Simulation summary

IrPd₅GeSi₂ (Amm2, orthorhombic) by PET-OMAD-S (machine-learned potential) → V/N 14.3 Å³/atom
InS, nanosheet by r2SCAN → mean nearest-neighbour (NN) spacing 2.529 Å, thickness d from the bottommost to the topmost atom 5.137 Å, a 3.885 Å, mean distance between the indium site and the 4 closest atoms 2.597 Å
half-Heusler SnAuSc by PBEsol → V/N 22.1 Å³/atom; vs experiment: volume = 22.04 Å³/atom (diffraction)
PtK₂Cl₄ (P4/mmm, tetragonal) by HSE06@PBE → calculated direct gap Eg,dir 3.411 eV
Si2As3PO14 (P1) by HSE06@PBE → calculated direct gap Eg,dir 4.707 eV
Si₇C (P4̄3m, cubic) by PBEsol → average DOS within approximately ±0.2 eV of the Fermi level 0.065 states/eV per atom
Rb4NCl (C2/m), -3.6% biaxial strain in the (001) plane, other dimensions held by PET-OMat-S (machine-learned potential) (remark: doubtful: it relaxed to a cell whose proportions differ from the given one's by over 8%) → E_strain 2.656 meV/atom, direction-averaged in-plane stress σip (positive for tension) -0.219 GPa
PbSb (Fm-3m) by MS2 → V/N 30.2 Å³/atom